Formula & Space group & Functional & E$_{form}$ [eV/atom] & experimental value \\
\hline
cubic Rb$_{2}$BeSiO$_{4}$ & F$\bar{4}$3m & r2SCAN meta-GGA & -2.63 & - \\
trigonal KGeIO$_{6}$ & P312 & r2SCAN meta-GGA & -1.16 & - \\
hexagonal BaAg$_{2}$Tl & P6$_{3}$/mmc & r2SCAN meta-GGA & -0.20 & - \\
trigonal SbS$_{2}$ & P$\bar{3}$m1 & GGA-PBEsol & -0.14 & - \\
trigonal Cs$_{4}$HgTeF$_{4}$ & P3m1 & r2SCAN meta-GGA & -2.30 & - \\
cubic perovskite BaZrO$_{3}$ & - & r²SCAN+rVV10 & -3.67 & formation enthalpy -1780 kJ/mol, or -3.689 eV/atom (298 K, Barin's thermochemical tables) \\
cubic Ti$_{6}$OsSb & Pm$\bar{3}$ & r2SCAN meta-GGA & -0.37 & - \\
orthorhombic Zr$_{3}$InN & Imma & GGA-PBEsol & -0.97 & - \\
orthorhombic YbRhIn$_{4}$ & Pmma & r2SCAN meta-GGA & -0.53 & - \\
trigonal KSr$_{2}$NF$_{2}$ & P$\bar{3}$m1 & r²SCAN+rVV10 & -2.41 & - \\
hexagonal NaZnP & P6$_{3}$/mmc & HSE06 hybrid DFT & -0.50 & - \\
LiTi2MoIn2 & P4/mmm & r2SCAN meta-GGA & -0.28 & - \\
KAgNb2O6 & R3 & r2SCAN meta-GGA & -2.42 & - \\
hexagonal Sr$_{2}$UN$_{3}$Cl & P6$_{3}$/mmc & r2SCAN meta-GGA & -1.75 & - \\
K2PtAs2 & Cmcm & r2SCAN meta-GGA & -0.62 & - \\
RbPb2SbTe & R3m & r²SCAN+rVV10 & -0.47 & - \\
NaMo6Se8 & R-3 & r2SCAN meta-GGA & -0.71 & - \\
hexagonal ThBeSn & P6$_{3}$/mmc & r2SCAN meta-GGA & -0.47 & - \\
monoclinic RbMoO$_{3}$F & P2/m & DFT-LDA & -2.50 & - \\
trigonal ScCuAsI & P$\bar{3}$m1 & r2SCAN meta-GGA & -1.01 & - \\
VPt8 & I4/mmm & r2SCAN meta-GGA & -0.29 & - \\
orthorhombic Sr$_{2}$Au$_{3}$Zn & Pmm2 & r²SCAN+rVV10 & -0.68 & - \\
monoclinic PbTeO$_{3}$ & P2$_{1}$/m & r²SCAN+rVV10 & -1.22 & - \\
beta-GaSe & P6$_{3}$/mmc & r²SCAN+D4 & -0.68 & GaSe (phase not stated): formation enthalpy -35 kcal/mol (298 K, combustion calorimetry) \\